GeSi$_{5}$N$_{8}$ (space group R-3m), (0001)-plane biaxial strain: -1% by PBEsol (remark: without LO-TO splitting) => highest phonon wavenumber at q = 0 (without LO–TO splitting) 953 cm^-1
intermetallic WCo$_{7}$ (space group Pmm2) by MACE-MPA-0 (machine-learned potential) (remark: without LO-TO splitting) => highest phonon wavenumber at q = 0 (without LO–TO splitting) 242 cm^-1
HfSi7C8 (space group P3m1) by PBE (remark: without LO-TO splitting) => highest phonon wavenumber at q = 0 (without LO–TO splitting) 917 cm^-1
ThGeSe (space group I4/mmm), on the lattice of ThGeTe by PBEsol (remark: without LO-TO splitting) => highest phonon wavenumber at q = 0 (without LO–TO splitting) 163 cm^-1
α-MoSi$_{2}$ (space group I4/mmm) by r²SCAN (remark: without LO-TO splitting) => highest phonon wavenumber at q = 0 (without LO–TO splitting) 442 cm^-1 [experiment: highest zone-centre phonon = 440 cm⁻¹ (Raman scattering)]
gallium aluminum antimonide GaAl$_{2}$Sb$_{3}$ (space group I-4m2), +0.5% [001] uniaxial strain by PBE (remark: without LO-TO splitting) => highest phonon wavenumber at q = 0 (without LO–TO splitting) 326 cm^-1
lead zirconium titanium oxide Pb$_{2}$ZrTiO$_{6}$ (space group P4mm) by PBEsol (remark: without LO-TO splitting) => highest phonon wavenumber at q = 0 (without LO–TO splitting) 763 cm^-1
osbornite (TiN), (001)-plane biaxial strain: +1.5% by GFN1-xTB (tight binding) (remark: without LO-TO splitting) => highest phonon wavenumber at q = 0 (without LO–TO splitting) 317 cm^-1
LaOBiTe2 (space group P4/nmm) by r2SCAN+rVV10 (remark: without LO-TO splitting) => highest phonon wavenumber at q = 0 (without LO–TO splitting) 422 cm^-1
MgCuO2 (space group P-6m2) by PBE (remark: without LO-TO splitting) => highest phonon wavenumber at q = 0 (without LO–TO splitting) 510 cm^-1
SrSe (space group Fm-3m), on the lattice of SrS by r²SCAN (remark: without LO-TO splitting) => highest phonon wavenumber at q = 0 (without LO–TO splitting) 169 cm^-1 [experiment: unstrained SrSe (Fm-3m): zone-centre TO phonon = 141 cm⁻¹]
LiCl (space group P63mc), -0.8% uniaxial strain along [0001] by PBE (remark: without LO-TO splitting) => highest phonon wavenumber at q = 0 (without LO–TO splitting) 360 cm^-1 [experiment: LiCl (Fm-3m): highest zone-centre phonon = 201 cm⁻¹ (film, far-infrared transmission)]
lithium bismuth tungsten oxide LiBiWO$_{6}$ (space group Imma) by PET-MAD-S 1.6+D3(BJ) (machine-learned potential) (remark: without LO-TO splitting) => highest phonon wavenumber at q = 0 (without LO–TO splitting) 970 cm^-1
VTeSe, sheet by LDA (remark: without LO-TO splitting) => highest phonon wavenumber at q = 0 (without LO–TO splitting) 331 cm^-1
3R-MoSSe, +2% [11-20] uniaxial strain by vdW-DF2 (remark: without LO-TO splitting) => highest phonon wavenumber at q = 0 (without LO–TO splitting) 387 cm^-1 [experiment: MoSSe (Janus 2H-type monolayer, P3m1): highest zone-centre phonon = 441 cm⁻¹ (monolayer, 298 K, Raman)]
HfNbCN (space group P4/mmm), (001)-plane biaxial strain: +1.5% by SevenNet-0 (machine-learned potential) (remark: without LO-TO splitting) => highest phonon wavenumber at q = 0 (without LO–TO splitting) 482 cm^-1